Calculated properties

Task: estimate the DFT (PBEsol) result for tetragonal calcium zirconium oxide in P4mm (with the lattice vectors of PbZrO3).
Answer: softest optical mode frequency at q = 0 (negative if unstable) 49.10 1/cm, mean high-frequency relative permittivity 4.354, long-wavelength index of refraction (isotropic average) 2.087 and double refraction (ne − no) -0.034
Experimentally, unstrained CaZrO3 (orthorhombic perovskite, Pnma) has a refractive index of 2.06 (at 589 nm, greatest principal value).

Task: estimate the DFT (PBEsol) result for In7GaNSb7 in Cm.
Answer: N-site bond length averaged over the 4 nearest neighbours 2.259 Å

Task: estimate the DFT (PBE) result for a two-dimensional crystal of NbMo2ReS8 (in-plane εxx = εyy = +3%).
Answer: electron effective mass 0.86 m_e

Task: estimate the DFT (PBE) result for hexagonal TaSi in P6_3/mmc (external pressure of 4.5 GPa).
Answer: theoretical band gap 0.00 eV

Q: What does PET-MAD-S 1.6 (machine-learned potential) give for tetragonal CsScCl4 in P4_2/nmc ((001) biaxial strain, ε = +2%)?
A: The cell volume per atom is 39.8 Å^3/atom.

Q: What does DFT (PBEsol) give for rhombohedral AuBiSSe in R3m?
A: The formation energy from the elements is -0.12 eV per atom.

Q: What does DFT-LDA give for PbSi5C5Sn in P3m1 (at 4 GPa) (remark: doubtful)?
A: The electronic DOS in a window of about ±0.4 eV centered on the Fermi energy is 0.122 states/eV per atom.

Q: What does DFT (PBE) give for BaNaAgSnSe4 in C2 (at 1 GPa)?
A: The cell volume per atom is 29.0 Å^3/atom.

Q: What does DFT (PBEsol) give for tetragonal AgLiCaS2 in I-4m2 (remark: doubtful)?
A: The hole conductivity effective mass (directional harmonic mean) is 2.760 m_e.

Q: What does DFT-LDA give for fluorite-type silicon dioxide in Fm-3m?
A: The ΔE vs. anatase is 947.4 meV atom⁻¹.

Task: estimate the DFT (PBEsol) result for CuPt-ordered GaAlAs2 in R3m.
Answer: length of lattice vector a 4.011 Å, cell length c 19.65 Å, D_calc 4.486 g/cc and avg. NN distance rNN 2.455 Å

Q: What does DFT (PBE) give for orthorhombic CsSnI2Br in Imma (Imma atomic arrangement) (remark: doubtful: the gap is so narrow that the bands may be crossed or inverted)?
A: The theoretical band gap is 0.14 eV.
As measured, CsSnI2Br (phase not stated) has an optical gap of 1.37 eV (Tauc plot).

Q: What does DFT (PBEsol) give for rhombohedral RuCo in R-3m?
A: The electronic DOS in a window of about ±0.2 eV centered on the Fermi energy is 1.329 states/eV per atom, the mean carrier speed at the Fermi energy is 3.526 10⁵ m/s, the electron spin polarization in an energy window around EF is -16.58 %, the largest on-site spin moment is 1.446 μ_B, the Drude plasma energy ħω_p averaged over directions is 7.310 eV and the basal-plane Drude plasma energy ħω_p is 7.709 eV.

Q: What does B3LYP give for trigonal ordered Ge0.25Si0.75 in P3m1?
A: The theoretical direct gap Eg,dir is 1.986 eV.

Q: What does DFT (PBE) give for Nd2CuO4-type La2PdO4 (remark: doubtful)?
A: The electronic DOS in a window of about ±0.2 eV centered on the Fermi energy is 0.326 states/eV per atom.

Task: estimate the DFT (PBE) result for a two-dimensional crystal of ordered W0.5Mo0.5SSe (in-plane εxx = εyy = -0.8%).
Answer: E_vac − E_CBM 3.73 eV

Q: What does rev-vdW-DF2 give for orthorhombic chromium sulfur bromide in Pmmn (external pressure of 6 GPa)?
A: The largest on-site spin moment is 2.842 μ_B.
In experiments on CrSBr (Pmmn), the ordered moment is 3.09 μB (for Cr, at 1.8 K, by neutron diffraction, on a powder).

Q: What does SevenNet-0 (machine-learned potential) give for ZrNiSn in P-62m?
A: The G_VRH is 24.53 GPa, the E_Hill is 69.07 GPa, the elastic stiffness coefficient c11 is 159.1 GPa, the elastic stiffness coefficient c12 is 113.9 GPa, the elastic stiffness coefficient c13 is 109.9 GPa and the elastic stiffness coefficient c33 is 139.6 GPa.
In the lab, ZrNiSn (half-Heusler, F-43m) shows a shear modulus of 85 GPa (isotropic polycrystal, printed as c44, RUS) and a Young's modulus of 187.7 GPa (polycrystal, RUS).

Q: What does WC give for wurtzite AlSb in P63mc?
A: The ΔE relative to I-4m2 is -179.4 meV atom⁻¹.

Q: What does DFT (PBE) give for hexagonal VNbC2 in P-6m2 (-4.5% equibiaxial strain in (0001), other strain components zero)?
A: The avg. NN distance rNN is 2.111 Å, the smallest first-neighbour distance of vanadium is 2.081 Å and the maximum first-shell V–neighbour separation r_max is 2.081 Å.

Q: What does DFT-LDA give for tetragonal Cu2HfVO4 in P4/mmm?
A: The electronic DOS in a window of about ±0.2 eV centered on the Fermi energy is 0.363 states/eV per atom, the electron spin polarization in an energy window around EF is 45.22 % and the largest on-site spin moment is 2.011 μ_B.

Task: estimate the DFT (PBEsol) result for hexagonal ruthenium monosilicide in P6_3/mmc (external pressure of 4.5 GPa) (remark: doubtful: it includes the strain energy of another functional's geometry).
Answer: enthalpy with the P213 phase taken as zero 334.3 meV atom⁻¹

Q: What does DFT (PBEsol) give for monoclinic Ni3Sn2Sb2 in Cm ((001) biaxial strain, ε = -2.4%)?
A: The length of lattice vector a is 11.83 Å, the lattice parameter b is 3.934 Å, the cell length c is 5.371 Å, the D_calc is 8.979 g/cc, the avg. NN distance rNN is 2.534 Å and the smallest first-neighbour distance of nickel is 2.465 Å.

Task: estimate the PET-OMAD-S+D3(BJ) (machine-learned potential) result for orthorhombic Al3P2As in Imm2.
Answer: ΘD (elastic) 445.8 K